Computed values

CdMg2ZnS4 (space group P3m1), P3m1 order with 10% unlike pairs / hybrid DFT (HSE06) / volume: 22.7 Å³/atom
triclinic Au2 Ni5 Rh4 (space group P-1), keeping the Co2Rh4Ni5 lattice / hybrid DFT (HSE06) / computed band gap: 0.00 eV
Sr3Ca3As4Bi2 (space group P-62m) / PET-OMAD-S+D3(BJ) (machine-learned potential) / shear modulus (Hill average): 23.30 GPa / Young's modulus (Hill average): 59.34 GPa / elastic constant C11: 66.49 GPa / elastic constant C12: 34.05 GPa / elastic constant C13: 26.06 GPa / elastic constant C33: 88.62 GPa
orthorhombic Ga1 Pd6 Zr1 (space group Amm2) / PET-OMat-S (machine-learned potential) / transverse speed of sound in a polycrystal: 2.284 km/s / elastic Debye temperature: 304.6 K
hexagonal Cu1 Pt5 (space group P-6m2) / PET-OMat-S (machine-learned potential) / volume: 15.1 Å³/atom
orthorhombic Ag2 Fe1 (space group Pnma), keeping the FePd2 lattice / DFT (PBEsol) / net moment: 0.87 μB/atom
monoclinic Ag1 Cd1 S2 Tl1 (space group P2/c) / GW (G0W0@r²SCAN) / computed band gap: 1.73 eV
orthorhombic Ge1 Se1 Sn1 Te1 (space group Pmmm) / PET-MAD-S 1.6 (machine-learned potential) / volume: 27.4 Å³/atom
Na2IrF6 (space group P-31m) / DFT (PBEsol) / density of states within about 0.2 eV of the Fermi level: 0.834 states/eV per atom / spin polarisation near the Fermi level: -99.14 % / largest spin moment on one atom: 0.488 μB
monoclinic Cu1 Fe1 Hf4 P2 (space group Pm) / PBEsol+DMFT / largest lasting moment of a d shell in the paramagnet: 0.355 μB / largest instantaneous moment of a d shell: 1.762 μB / mass enhancement of the quasiparticles: 1.166
rhombohedral Mo1 O12 Sb6 (space group R-3) / DFT (r2SCAN) (remark: doubtful) / mean electron mass: 1.37 m_e
monoclinic copper(III) fluoride (space group C2/m) / HSE06+D3(BJ) / net moment: 0.50 μB/atom
Cs3K3Bi2 (space group P3m1) / PET-OMAD-S (machine-learned potential) / energy of formation: -0.39 eV/atom
FeAlGe (space group P42/mmc) / DFT (PBEsol) / lowest optical phonon at the zone centre (negative if imaginary): 113.8 cm⁻¹
C6FI2N3O6 (space group C2), at 0.5 GPa / HISS / computed smallest direct gap: 3.445 eV
Ta2V3W (space group R-3m) / DFT (r2SCAN) / lattice constant a: 5.074 Å / lattice constant c: 12.51 Å / density: 12.48 g/cm³ / mean distance to the nearest neighbour: 2.685 Å / shortest distance from Ta to its first shell of neighbours: 2.976 Å / longest distance from Ta to its first shell of neighbours: 3.115 Å
tetragonal Cd5 Ni1 Ti2 (space group I4/mmm) / r²SCAN-L / density of states within about 0.2 eV of the Fermi level: 0.785 states/eV per atom
tetragonal silver indium selenide (space group P42/m) / DFT (PBEsol) (remark: doubtful: it relaxed to a cell whose proportions differ from the given one's by over 8%; without LO-TO splitting) / top optical phonon: 246 cm-1; vs observed: AgInSe2 (I-42d): highest zone-centre phonon = 219 cm⁻¹ (single crystal, polarised far-infrared reflectivity at room temperature)
rhombohedral Lu1 N3 W1 (space group R3c) / PET-OMat-S (machine-learned potential) / shear modulus (Hill average): 46.95 GPa / Young's modulus (Hill average): 129.2 GPa / elastic constant C11: 364.8 GPa / elastic constant C12: 170.2 GPa / elastic constant C13: 97.14 GPa / elastic constant C33: 203.2 GPa
cubic Br6 Cs2 Ta1 (space group Fm-3m) / DFT (r2SCAN) / density: 4.819 g/cm³ / mean distance to the nearest neighbour: 2.853 Å / lattice constant a: 10.85 Å / mean distance from the Cs site to its 12 nearest neighbours: 3.838 Å
A-lanthanum oxide / hybrid DFT (HSE06) / computed band gap: 5.31 eV; vs observed: band gap = 5.5 eV (optical edge)
half-Heusler ScNiSb (space group F-43m) / hybrid DFT (HSE06) / computed band gap: 0.41 eV; vs observed: band gap = 0.38 eV (Arrhenius fit of resistivity)
monoclinic Ag1 Hg1 K1 S2 (space group C2/m), biaxially strained by +3% in the (010) plane / B3LYP / computed band gap: 1.51 eV
ScTaPt4Ga2 (space group P-6m2) / DFT (r2SCAN) / energy of formation: -0.91 eV/atom